Computed values

ZnInPS (space group R3m) / r2SCAN / shear modulus μ 32 GPa / elastic modulus (E) 84 GPa
Mn6Fe7 (space group C2/m), (10-1) surface / r2SCAN / E<sub>vac</sub> − E<sub>F</sub> 4.00 eV
AgIn<sub>2</sub>AsSe<sub>2</sub>(51-2) surface (space group Cm) / r²SCAN+rVV10 / surface energy σ 0.56 J m-2
Bi2SeS2 (space group Pnma) / r²SCAN+rVV10 / E<sub>f</sub> -0.45 eV per atom
CrAl4 (space group Im-3m) / r2SCAN / E<sub>f</sub> 0.06 eV per atom [expt.: CrAl4 (ε): formation enthalpy -85.9 kJ/mol, or -0.178 eV/atom]
PtThS2 (space group P3m1) / rev-vdW-DF2 / atomic volume 22.7 Å³/atom
MgMn<sub>2</sub>I<sub>6</sub> (space group P-31m) / r²SCAN with spin-orbit coupling, self-consistent / magnetic anisotropy energy density K calculated self-consistently with r²SCAN 0.07 MJ/m³ / self-consistent r2SCAN magnetic anisotropy energy per magnetic atom 0.070 meV
MgAl<sub>2</sub>S<sub>4</sub> (space group R-3m) / HSE06 / calculated direct band gap 3.17 eV [expt.: MgAl2S4 (Pnma): band gap 4.14 eV (single crystal, 300 K, optical energy gap)]
Ti<sub>4</sub>CN<sub>3</sub> (space group R-3m) / the RPA on the bulk modulus (on r²SCAN's orbitals) / RPA bulk modulus 279 GPa
Ti<sub>5</sub>Sn<sub>3</sub> (space group P6<sub>3</sub>/mcm) / PBEsol+DMFT at 600 K with a fixed double counting, paramagnetic / DMFT spectral gap in the paramagnetic state 0.0 eV / m*/m<sub>DFT</sub> from DMFT 1.32 / γ per formula unit (DMFT) 22.2 mJ/(mol K²) / largest DMFT instantaneous on-site magnetic moment (z component) 1.70 Bohr magnetons / largest long-lived local moment along one axis in paramagnetic DMFT 0.26 Bohr magnetons
VPt<sub>3</sub> (space group Pm-3m) / r2SCAN / E<sub>f</sub> -0.52 eV per atom [expt.: VPt3 (I4/mmm): formation enthalpy -110 kJ/mol (direct synthesis calorimetry at 1473 K)]
MnPd<sub>5</sub> (space group Cmmm) / r²SCAN with spin-orbit coupling in second variation / r2SCAN m<sub>orb</sub> at the site with the largest local moment 0.006 Bohr magnetons